1. tetragonal BaNdMn2O6 [P4/mmm, no. 123]: r2SCAN+U bulk modulus 178 GPa
2. rhombohedral ordered Rb0.5K1.5O3 [R-3c, no. 167]: r2SCAN meta-GGA plasma frequency 0.43 eV, rms Fermi velocity 0.38 ×10⁵ m/s, resistivity times mean free path 108 ×10⁻¹⁶ Ω m², lowest plasma frequency 0.32 eV, highest plasma frequency 0.60 eV, resistivity times mean free path along best axis 59.9 ×10⁻¹⁶ Ω m²
3. tetragonal Ba5Si3F [I4/mcm, no. 140]: r2SCAN meta-GGA unscreened plasma energy of free electrons 1.74 eV, least unscreened plasma energy over polarisations 0.72 eV, lowest plasmon 8.79 eV, sunlight absorbed by an opaque piece 60 %, daylight through a 10 nm film 36 %, width of hyperbolic range 0.22 eV
4. hexagonal Nb2Fe3Ru [P63/mmc, no. 194]: r2SCAN meta-GGA field gradient Vzz (Nb) 1.80 ×10²¹ V/m², field gradient's asymmetry (Nb) 0.00, quadrupole coupling size (Nb) 14.0 MHz, highest NQR line (Nb) 2.33 MHz, field gradient Vzz (Fe) 3.24 ×10²¹ V/m², field gradient's asymmetry (Fe) 0.88
5. monoclinic Cu3NiCl8 [C2/m, no. 12]: r2SCAN+U+rVV10 shifted to the HSE06 gap refractive index at 589 nm (nearly perpendicular to the bc plane) 1.92, refractive index at 589 nm (at 9° from c) 2.21, refractive index at 589 nm (along b) 2.24
6. monoclinic ordered K0.5Li0.5PuCl4 [P2/m, no. 10]: r2SCAN+U nearest neighbours (Li–Cl) 2.57 Å, nearest neighbours (Pu–Cl) 2.68 Å, nearest neighbours (K–Cl) 3.02 Å
7. orthorhombic LuCo3P2 [Pmmn, no. 59]: r2SCAN meta-GGA nearest neighbours (Co–P) 2.13 Å, nearest neighbours (Lu–P) 2.75 Å
8. C12H16Br2CuN4O4 [P21/c]: r2SCAN+rVV10 nearest neighbours (H–O) 0.97 Å, nearest neighbours (N–H) 1.02 Å, nearest neighbours (H–C) 1.08 Å, nearest neighbours (C–O) 1.26 Å, nearest neighbours (N–C) 1.32 Å, nearest neighbours (N–Cu) 1.95 Å
9. orthorhombic Rh6Zn5As [Immm, no. 71]: r2SCAN meta-GGA states at the Fermi level per eV per atom of its element (Rh 4d) 0.44, states at the Fermi level per eV per atom of its element (Zn 3d) 0.012, states at the Fermi level per eV per atom of its element (As 4s) 0.024, states at the Fermi level per eV per atom of its element (As 4p) 0.15
10. double perovskite La2ZnTiO6: r2SCAN meta-GGA electrons per atom (filled shells, La 5d) 1.1, band centre from the valence band top (filled shells, La 5d) -2.80 eV, electrons per atom (filled shells, La 4f) 0.2, band centre from the valence band top (filled shells, La 4f) -1.81 eV, electrons per atom (filled shells, Zn 3d) 9.9, band centre from the valence band top (filled shells, Zn 3d) -4.36 eV
11. tetragonal PuSn2 [I41/amd, no. 141]: r2SCAN meta-GGA elastic constant (C11) 98.0 GPa, elastic constant (C12) 46.9 GPa, elastic constant (C13) 43.0 GPa, elastic constant (C33) 80.0 GPa, elastic constant (C44) 27.4 GPa, elastic constant (C66) 49.6 GPa
12. triclinic C16H13NO5 [P-1, no. 2]: r2SCAN+rVV10 distance to the next valence band 0.07 eV
13. AmSb3O9 [Cmcm]: HSE06 hybrid DFT theoretical least direct gap 3.00 eV
14. tetragonal Sr2Pt3AgGe4 [P-4m2, no. 115]: r2SCAN meta-GGA colour CIELAB (L*) 81, colour CIELAB (a*) 2, colour CIELAB (b*) 12, colour CIELAB (C*) 12
15. monoclinic CaSnO3 [P21/c, no. 14]: r2SCAN meta-GGA theoretical least direct gap 3.32 eV, theoretical band gap with spin-orbit coupling 3.27 eV; vs experiment: CaSnO3 (orthorhombic perovskite, Pnma): band gap = 4.4 eV
16. YCuZnP2 [P3m1]: r2SCAN meta-GGA mean Bader charge (Y) 1.83 e, mean Bader charge (Cu) 0.24 e, mean Bader charge (Zn) 0.65 e, mean Bader charge (P) -1.36 e
17. monoclinic Rb3BrClF [P21/m, no. 11]: r2SCAN+rVV10 shifted to the HSE06 gap onset of direct absorption at 1 per μm 5.96 eV, theoretical onset above band gap 0.06 eV, onset of direct absorption at 10 per μm 6.90 eV, direct absorption at 589 nm 0.00 per μm, efficiency of an ideal solar cell 0.5 μm thick by direct absorption 0.0 %
18. monoclinic AgVTeO5 [P21/c, no. 14]: r2SCAN meta-GGA electron density of states mass 7.8 m_e, effective density of conduction states at 300 K 5.5e+20 per cm³, distance to the next conduction band 0.00 eV, hole mass 3.3 m_e, hole density of states mass 3.8 m_e, effective density of valence states at 300 K 1.8e+20 per cm³
19. Tb2Al [Pnma]: r2SCAN meta-GGA bulk modulus 56 GPa
20. trigonal Ba3Ta2VO9 [P-3m1, no. 164]: r2SCAN+U shifted to the HSE06 gap refractive index at long wavelengths 2.31, electronic permittivity 5.32, refractive index at 589 nm 2.65, birefringence at long wavelengths 0.038, birefringence at 589 nm 0.173, onset of direct absorption at 1 per μm 2.38 eV
21. orthorhombic Ca2Pd [Pnma, no. 62]: r2SCAN meta-GGA interband ε2 (0.5 eV) 49, interband ε2 (0.75 eV) 34, interband ε2 (1 eV) 40, interband ε2 (1.25 eV) 32, interband ε2 (1.5 eV) 18, interband ε2 (2 eV) 7.3
22. orthorhombic NaAm(CO3)2 [Pmc21, no. 26]: r2SCAN meta-GGA electrons per atom (filled shells, O 2p) 4.7, band centre from the valence band top (filled shells, O 2p) -4.52 eV
23. orthorhombic MgRhZn [Imma, no. 74]: r2SCAN meta-GGA field gradient Vzz (Zn) -9.92 ×10²¹ V/m², field gradient's asymmetry (Zn) 0.83, quadrupole coupling size (Zn) 29.3 MHz, highest NQR line (Zn) 7.95 MHz
24. Mg2Pd3Ga2 [C2/m]: r2SCAN meta-GGA reflectance (450 nm) 51 %, reflectance (550 nm) 54 %, reflectance (633 nm) 63 %, reflectance (650 nm) 64 %
25. orthorhombic LaCoN3 [Cmmm, no. 65]: r2SCAN meta-GGA states at the Fermi level 0.19 per eV per atom
26. orthorhombic MnFeAlSi [Pmmm, no. 47]: r2SCAN meta-GGA mean interband ε2 from 800 to 2500 nm 31
27. tetragonal CsCu4Se3 [P4/mmm, no. 123]: r2SCAN meta-GGA energy of formation -0.46 eV/atom
28. tetragonal Bi2AuO5 [P4/ncc, no. 130]: r2SCAN meta-GGA permittivity at 633 nm (ε1) 5.8, permittivity at 633 nm (ε2) 2.7
29. triclinic Mn3TiSb2(PO4)6 [P1, no. 1]: r2SCAN+U shifted to the HSE06 gap refractive index at long wavelengths 1.87, electronic permittivity 3.50, refractive index at 589 nm 2.12, birefringence at long wavelengths 0.120, birefringence at 589 nm 0.556, onset of direct absorption at 1 per μm 2.26 eV
30. orthorhombic GeTe [Pnma, no. 62]: HSE06 hybrid DFT theoretical least direct gap 0.84 eV, theoretical band gap with spin-orbit coupling 0.48 eV, theoretical least direct gap with spin-orbit coupling 0.77 eV; vs experiment: GeTe (distorted rock salt, R3m): band gap = 0.6 eV
31. LaYZnGa [F-43m]: r2SCAN meta-GGA states at the Fermi level 0.74 per eV per atom
32. triclinic C10H13NO5Rh [P-1, no. 2]: r2SCAN+rVV10 shifted to the HSE06 gap refractive index at long wavelengths 1.79, electronic permittivity 3.19, refractive index at 589 nm 1.83, birefringence at long wavelengths 0.338, birefringence at 589 nm 0.395, Abbe number 22